First-principles data

| formula | symmetry | system | method | remark | result | measured |
|---|---|---|---|---|---|---|
| ZrBaO3 | P4mm, No. 99 | at 8 GPa | PET-OMAD-S+D3(BJ) (machine-learned potential) | without LO-TO splitting | highest-frequency Γ mode without LO–TO splitting 573 cm^-1 | ZrBaO3 (cubic perovskite, Pm-3m) at ambient pressure: highest zone-centre phonon 516 cm⁻¹ (single crystal, infrared reflectivity with Kramers-Kronig analysis) |
| Ti2Sn | P63/mmc | - | DFT-PBEsol | - | volume 17.7 Å³ per atom | volume 17.81 Å³/atom (diffraction) |
| InS | Fm-3m, No. 225 | - | DFT-PBEsol | - | volume 22.3 Å³ per atom | InS (Pnnm): volume 23.29 Å³/atom (diffraction) |
| Nb2O5 | Pmmn, No. 59 | - | MACE-MPA-0+D3(BJ) (machine-learned potential) | - | volume 14.5 Å³ per atom | Nb2O5 (C2/c): volume 11.91 Å³/atom (diffraction) |